{"formula": "ordered PbS0.25Se0.75", "sg": "Pmm2", "case": "space group Pmm2 prior to optimization", "xc": "r²SCAN+rVV10", "ΔHf [eV atom⁻¹]": -0.68}
{"formula": "BYNO", "sg": "Fm-3m", "case": "(001) in-plane biaxial strain of +0.75%", "xc": "PBE", "volume [Å^3/atom]": 15.5, "measured": "unstrained Ba2YNbO6 (Fm-3m): volume = 14.99 Å³/atom (diffraction)"}
{"formula": "BiO6Pb2Ti", "sg": "Fm-3m", "xc": "r2SCAN", "density of electronic states g(E) within roughly 0.2 eV on either side of the Fermi level [states/eV per atom]": 0.193}
{"formula": "ordered Hf0.25Ti0.75O2", "sg": "P2/m", "xc": "PBEsol+U", "directionally averaged hole effective mass (harmonic mean) [m₀]": 2.066}
{"formula": "C2SiTi", "sg": "Cm", "case": "(001) in-plane biaxial strain of +0.8%", "xc": "HSEsol", "calculated Eg (direct) [eV]": 1.649}
{"formula": "rock-salt TiC", "sg": "Fm-3m", "xc": "PET-OMAD-S (machine-learned potential)", "volume [Å^3/atom]": 9.9, "measured": "volume = 10.13 Å³/atom (diffraction)"}
{"formula": "GaN", "case": "sheet", "xc": "HSE06@PBE", "E_vac − E_CBM [eV]": 2.48}
{"formula": "GaAl2Sb3", "sg": "P3m1", "case": "at 3 GPa", "xc": "HSE06@PBE", "calculated VBM–CBM gap [eV]": 1.38}
{"formula": "ordered Ge0.125Si0.875", "sg": "Cmm2", "case": "under 3 GPa", "xc": "HSE06", "calculated Eg (direct) [eV]": 0.903}
{"formula": "InN6Sc2Y3", "sg": "P3m1", "case": "(0001) in-plane biaxial strain of +0.5%", "xc": "PBE", "volume [Å^3/atom]": 13.5}
{"formula": "GeS6SiZr", "sg": "P2", "xc": "SevenNet-l3i5 (machine-learned potential)", "volume [Å^3/atom]": 33.9}
{"formula": "gallium antimonide", "sg": "P4/nmm", "xc": "rev-vdW-DF2", "remark": "doubtful", "density of electronic states g(E) within roughly 0.2 eV on either side of the Fermi level [states/eV per atom]": 0.491, "average vF [10⁵ m/s]": 8.551}